Simulation summary

rev-vdW-DF2 run on GeBr2 (P63mc) finished: calculated bandgap = 2.1 eV
HSE06+D3 run on C12H14N4O2 (P21/c), at 1.5 GPa finished: calculated bandgap = 4.1 eV
sX-LDA run on Ba4Pt2AuZn (P-6m2), +2.4% biaxial strain in the (11-20) plane finished: calculated bandgap = 0.0 eV
MVS run on Pd3Co2In2 (C2/m), -3% biaxial strain in the (100) plane finished: calculated bandgap = 0.0 eV
rVV10 run on C6H5FN2 (P-1) finished: calculated bandgap = 3.4 eV
PBE0 run on Pb7Se3Te4 (R-3m), +1.6% uniaxial strain along [0001] finished: calculated bandgap = 1.5 eV
DFT (r2SCAN) run on Ta2Nb9 (C2/m) finished: calculated bandgap = 0.0 eV
MS-PBEl run on CoGe (P63/mmc), started as wurtzite finished: calculated bandgap = 0.0 eV [lab value: CoGe (P213): band gap 0 eV (metallic, no gap)]
DFT-LDA run on CrIr7 (Fm-3m), +3% biaxial strain in the (111) plane finished: calculated bandgap = 0.0 eV
PBEsol+U+SOC run on LaRhP (I41md) finished: calculated bandgap = 0.0 eV [lab value: band gap 0 eV (a metal, no gap)]
hybrid DFT (HSE06) run on Co6IrGe4 (P3m1) finished: calculated bandgap = 0.0 eV
SOGGA run on Mo4Au3O12 (Im-3) finished: calculated bandgap = 0.0 eV
r²SCAN+SOC run on LiTiHf2O6 (I4/m) finished: calculated bandgap = 0.0 eV
HSE06+D3(BJ) run on C7H10O5 (P21) finished: calculated bandgap = 6.3 eV
B3PW91 run on B4BiAsSb2 (Amm2), +1.6% biaxial strain in the (001) plane, other dimensions held finished: calculated bandgap = 1.5 eV
mBEEF run on BaMgCu (P4/nmm), on the lattice of BaMgAu finished: calculated bandgap = 0.0 eV